Task: estimate the PET-MAD-S 1.6 (machine-learned potential) result for 18R-ZnS.
Answer: average volume per atom 19.6 Å3/atom
Experimentally, ZnS (P63mc) has a volume of 19.81 Å³/atom (diffraction).

Task: estimate the DFT-PBEsol result for trigonal mercury zinc selenide (HgZnSe2) (P3m1, no. 156).
Answer: average volume per atom 25.5 Å3/atom

Q: What does MACE-MPA-0+D3(BJ) (machine-learned potential) give for CsLuTi2O6 (Amm2) (at 1.5 GPa)?
A: The average volume per atom is 12.4 Å3/atom.

Q: What does DFT-PBEsol give for cubic Laves phase LaAl2 (Fd-3m, no. 227)?
A: The average volume per atom is 21.8 Å3/atom.

Task: estimate the DFT (LDA) result for beta-Li3N (P63/mmc, no. 194).
Answer: average volume per atom 8.0 Å3/atom
As measured, Li3N (P6/mmm) has a volume of 11.36 Å³/atom (diffraction).

Q: What does DFT (LDA) give for D022 TiAl3 (P = 6 GPa)?
A: The average volume per atom is 14.5 Å3/atom.

Q: What does PET-OMat-S (machine-learned potential) give for IrAgCd4Al2 (R3m) (at 10 GPa)?
A: The average volume per atom is 18.2 Å3/atom.

Q: What does MACE-MPA-0 (machine-learned potential) give for trigonal CsSbP2O8 (P-3, no. 147) (+0.8% uniaxial strain parallel to [0001])?
A: The average volume per atom is 16.4 Å3/atom.
Measurements on unstrained CsSbP2O8 (P-3) find a volume of 15.50 Å³/atom (293 K, diffraction).